Calculated properties

We ran LC-ωPBE on wurtzite ZnS [P63mc] (on the r2SCAN structure) and found that its calculated E_gap is 8.35 eV. In experiments on it, the band gap is 3.89 eV (2H). We ran PBE0 on InZr2C MAX phase and found that its a-axis length is 3.347 Å and its lattice constant c is 15.034 Å. Measurements on it find a = 3.349 Å (powder, X-ray diffraction). When orthorhombic Co2Si [Pnma] is calculated with HSE06+D3, the local spin moment on Co is 1.56 μB. When orthorhombic MoBr3 [Pmmn] is calculated with r2SCAN meta-GGA, the formation energy from the elements is -0.80 eV per atom. Measurements on MoBr3 (phase not stated) find a formation enthalpy of -0.736 eV/atom (298 K). We ran r2SCAN meta-GGA on orthorhombic Rh2S3 [Pbcn] and found that its formation energy from the elements is -0.63 eV per atom. When Rh2S3 (Pbcn) is measured, the formation enthalpy is -262.47 kJ/mol (298 K). When antifluorite Na2S [Fm-3m] is calculated with HSE06 hybrid DFT, the c33 is 57.3 GPa, the c44 is 18.6 GPa and the c66 is 18.6 GPa. As measured, it has a C44 of 21.3 GPa (antifluorite). When zincblende HgTe is calculated with OFR2, the volume per atom is 34.6 Å3/atom. In experiments on HgTe (F-43m), the volume is 33.50 Å³/atom (diffraction). When CsGdCdSe3 [Cmcm] is calculated with r2SCAN meta-GGA, the formation energy from the elements is -1.60 eV per atom.